{"compound": "tetragonal Pd2Zr2Hf", "space_group": "#129", "method": "DFT (PBEsol)", "shear modulus [GPa]": 56, "Young's modulus [GPa]": 148}
{"compound": "monoclinic Ta4Zr3Sc2Y2C8", "space_group": "#12", "method": "DFT (r2SCAN)", "shear modulus [GPa]": 99, "Young's modulus [GPa]": 239}
{"compound": "InAl4N5", "space_group": "I-4", "method": "DFT (r2SCAN)", "shear modulus [GPa]": 112, "Young's modulus [GPa]": 281}
{"compound": "tetragonal Dy2O3", "space_group": "#137", "method": "DFT (r2SCAN)", "shear modulus [GPa]": 50, "Young's modulus [GPa]": 134, "observed": "Dy2O3 (Ia-3): shear modulus 65 GPa (ceramic, 298 K, extrapolated to zero porosity), Young's modulus 169.1 GPa (polycrystal, sonic resonance)"}
{"compound": "orthorhombic MoW2Se3S3", "space_group": "#36", "method": "r2SCAN+rVV10", "shear modulus [GPa]": 40, "Young's modulus [GPa]": 97}
{"compound": "alpha-NaFeO2-type HfSrN2", "method": "r2SCAN+rVV10", "shear modulus [GPa]": 126, "Young's modulus [GPa]": 304}
{"compound": "orthorhombic GaInPdYb", "space_group": "#62", "method": "DFT (r2SCAN)", "shear modulus [GPa]": 33, "Young's modulus [GPa]": 87}
{"compound": "tetragonal Y2TeO6", "space_group": "#136", "method": "DFT (r2SCAN)", "shear modulus [GPa]": 74, "Young's modulus [GPa]": 194}
{"compound": "chalcopyrite MgGeSb2", "method": "r2SCAN+rVV10", "shear modulus [GPa]": 20, "Young's modulus [GPa]": 53}
{"compound": "CeYN2", "space_group": "R-3m", "method": "DFT (PBEsol)", "shear modulus [GPa]": 100, "Young's modulus [GPa]": 251}
{"compound": "cubic Al2Ca3F12", "space_group": "#230", "method": "r2SCAN+rVV10", "shear modulus [GPa]": 36, "Young's modulus [GPa]": 91}
{"compound": "monoclinic RhMg4LiF12", "space_group": "#4", "method": "DFT (r2SCAN)", "shear modulus [GPa]": 39, "Young's modulus [GPa]": 99}
{"compound": "orthorhombic MoTa2C3", "space_group": "#71", "method": "DFT (r2SCAN)", "shear modulus [GPa]": 204, "Young's modulus [GPa]": 511}
{"compound": "RbMo5O8", "space_group": "C2/m", "method": "r2SCAN+U", "shear modulus [GPa]": 41, "Young's modulus [GPa]": 107}
{"compound": "orthorhombic Zn2PI", "space_group": "#33", "method": "r2SCAN+rVV10", "shear modulus [GPa]": 20, "Young's modulus [GPa]": 53}
{"compound": "hexagonal Al3CoNbSc", "space_group": "#186", "method": "DFT (r2SCAN)", "shear modulus [GPa]": 92, "Young's modulus [GPa]": 221}
{"compound": "trigonal Pd10NiBi5Te7", "space_group": "#156", "method": "DFT (r2SCAN)", "shear modulus [GPa]": 23, "Young's modulus [GPa]": 62}
{"compound": "orthorhombic TiHfNiO5", "space_group": "#62", "method": "r2SCAN+U", "shear modulus [GPa]": 66, "Young's modulus [GPa]": 176}
{"compound": "WReCo2B2", "space_group": "Pmn21", "method": "DFT (r2SCAN)", "shear modulus [GPa]": 199, "Young's modulus [GPa]": 504}
{"compound": "rhombohedral Li2SiB3", "space_group": "#166", "method": "DFT (r2SCAN)", "shear modulus [GPa]": 43, "Young's modulus [GPa]": 106}
{"compound": "chalcopyrite MgSiAs2", "method": "DFT (r2SCAN)", "shear modulus [GPa]": 32, "Young's modulus [GPa]": 83}
{"compound": "rhombohedral SnMn4Ca33O38", "space_group": "#146", "method": "r2SCAN+U", "shear modulus [GPa]": 75, "Young's modulus [GPa]": 185}
{"compound": "monoclinic MnLiKAs2O6", "space_group": "#4", "method": "r2SCAN+U", "shear modulus [GPa]": 16, "Young's modulus [GPa]": 42}
{"compound": "KAl3As2S2", "space_group": "I-4m2", "method": "r2SCAN+rVV10", "shear modulus [GPa]": 27, "Young's modulus [GPa]": 69}
{"compound": "orthorhombic Cu2Ba3Ge2", "space_group": "#71", "method": "r2SCAN+rVV10", "shear modulus [GPa]": 17, "Young's modulus [GPa]": 44}
{"compound": "trigonal TiPbI6", "space_group": "#164", "method": "r2SCAN+rVV10", "shear modulus [GPa]": 4, "Young's modulus [GPa]": 10}
{"compound": "trigonal ThY2O4ClF", "space_group": "#164", "method": "DFT (r2SCAN)", "shear modulus [GPa]": 36, "Young's modulus [GPa]": 91}
{"compound": "rhombohedral LiSiB6", "space_group": "#166", "method": "DFT (r2SCAN)", "shear modulus [GPa]": 166, "Young's modulus [GPa]": 377}
{"compound": "monoclinic PaSr2N3", "space_group": "#12", "method": "DFT (r2SCAN)", "shear modulus [GPa]": 66, "Young's modulus [GPa]": 167}
{"compound": "tetragonal InPdSb", "space_group": "#131", "method": "DFT (r2SCAN)", "shear modulus [GPa]": 23, "Young's modulus [GPa]": 64}
{"compound": "rhombohedral Al4Ni14Co26PrLiB12", "space_group": "#160", "method": "DFT (r2SCAN)", "shear modulus [GPa]": 97, "Young's modulus [GPa]": 252}
{"compound": "ScPO4", "space_group": "I41/a", "method": "DFT (r2SCAN)", "shear modulus [GPa]": 84, "Young's modulus [GPa]": 219}